Simulation summary

NiAs-type AlAs, +1% biaxial strain in the (0001) plane by r²SCAN+D3(BJ) => mean atomic volume 18 Å3/atom; vs measured: unstrained AlAs (F-43m): volume = 22.67 Å³/atom (diffraction)
rhombohedral BiAlO3 [R3c], -2.4% uniaxial strain along [11-20] by DFT-PBEsol => mean atomic volume 11 Å3/atom
Al4NP2As [No. 25] by SevenNet-l3i5 (machine-learned potential) => mean atomic volume 18 Å3/atom
CoNiAl [P3m1] by DFT-PBEsol => mean atomic volume 12 Å3/atom
Cd2SeTe [No. 156] by bond-order (force field) => mean atomic volume 31 Å3/atom
Mo4Cu3 [No. 69], +2.4% uniaxial strain along [001] by DFT-r2SCAN => mean atomic volume 14 Å3/atom
TaMoSi2C4 [P3m1], at 2 GPa by vdW-DF3-opt1 => mean atomic volume 12 Å3/atom
Sr2Au3AlGa4 [P-4m2] by SevenNet-l3i5 (machine-learned potential) => mean atomic volume 22 Å3/atom
SiI3At [Pmn21], at 6 GPa by HSE06+D3 => mean atomic volume 32 Å3/atom
L12 TaCo3, +3% uniaxial strain along [111] by PET-OMAD-S (machine-learned potential) => mean atomic volume 12 Å3/atom; vs measured: unstrained TaCo3 (Pm-3m): volume = 12.36 Å³/atom (diffraction)
Sn6SiGe3 [Imm2], at 0.5 GPa by DFT-HSE06 => mean atomic volume 29 Å3/atom
FePt6Cd [No. 123] by SevenNet-l3i5 (machine-learned potential) => mean atomic volume 16 Å3/atom
Ga7N5P2 [I-4m2], +2% uniaxial strain along [001] by GFN1-xTB (tight binding) => mean atomic volume 16 Å3/atom
Ag2CdSnSe3Te [Cm] by DFT (LDA) => mean atomic volume 28 Å3/atom
CoPtSi4 [P4/mmm] by PET-OMat-S (machine-learned potential) => mean atomic volume 14 Å3/atom
Hf4ZrS9Te [No. 156], +0.5% biaxial strain in the (0001) plane by r²SCAN+D3(BJ) => mean atomic volume 23 Å3/atom
MoCu4 [No. 87] by DFT-PBEsol => mean atomic volume 12 Å3/atom
Co5NiIn6 [No. 65] by DFT-r2SCAN => mean atomic volume 15 Å3/atom
ScHfCoNi [F-43m] by DFT-r2SCAN => mean atomic volume 15 Å3/atom
Ga4In3P5As2 [No. 160], +3% biaxial strain in the (0001) plane by DFT-PBEsol => mean atomic volume 24 Å3/atom
TiZr3S6Se2 [No. 166] by MACE-MPA-0+D3(BJ) (machine-learned potential) => mean atomic volume 22 Å3/atom
Ni6ZnGe [No. 187] by DFT-r2SCAN => mean atomic volume 11 Å3/atom
YInCl6 [No. 5] by PET-MAD-S 1.6+D3(BJ) (machine-learned potential) => mean atomic volume 28 Å3/atom
fct CoPt by PET-OMat-S (machine-learned potential) => mean atomic volume 13 Å3/atom; vs measured: volume = 13.34 Å³/atom (diffraction)